Computed values

PET-OMAD-S (machine-learned potential) gives the (001) surface of anatase-type ZrO2 [I41/amd] (13.3 Å film) a surface energy per unit area of 1.21 J m⁻². In the lab, ZrO2 (monoclinic, P21/c) shows a mean surface energy of 1.9 J/m² (surface enthalpy, derived from calorimetric data).
r²SCAN predicts that monoclinic hafnium oxide [P21/c] has an atomic volume of 11.5 Å^3/atom. As measured, it has a volume of 11.53 Å³/atom (diffraction).
r²SCAN gives an Ag_Ge center in Si2GeO6 [C2] (1 in 4) a computed largest gap near EF of 3.680 eV and a computed E_LUMO − E_HOMO of 0.747 eV.
GGA-PBEsol gives a (1 0 0) slab of Ni2Pd2PtFe [C2] (4.3 Å film) a surface energy per unit area of 1.80 J m⁻².
GGA-PBE predicts that a Sc_Ga (q = 0) center in a sheet of GaScS3 (35-atom cell) (remark: doubtful) has an IP of 7.06 eV.
r²SCAN gives a (11-20) slab of TiClF [P63/mmc] (8.1 Å film) a maximum site-projected spin moment of 0.860 μ_B.
LDA predicts that a 2D sheet of MoWO6 [Pmn21] (2 layers) has an electron affinity χ of 7.08 eV.
EAM (force field) gives Co2Fe3 [Fmmm] a bulk modulus K of 184 GPa.
PW91 gives GePb2 [I-4m2] (remark: doubtful: it includes the strain energy of another functional's geometry) a formation energy per atom of 0.25 eV atom⁻¹.
HSEsol gives the (100) surface of InGa2As3 [Imm2] (6.1 Å film) an IP of 5.40 eV.
GGA-PBE predicts that Ti2HfN3 [Immm] has a length of lattice vector a of 3.088 angstrom, a unit cell dimension b of 4.366 angstrom and a unit-cell parameter c of 9.253 angstrom.
LDA gives an Au_Ag center (9-fold site) in AgYMg [P31m] (1 in 9) (remark: doubtful: it includes the strain energy of another functional's geometry) a substitutional energy of -1.31 eV.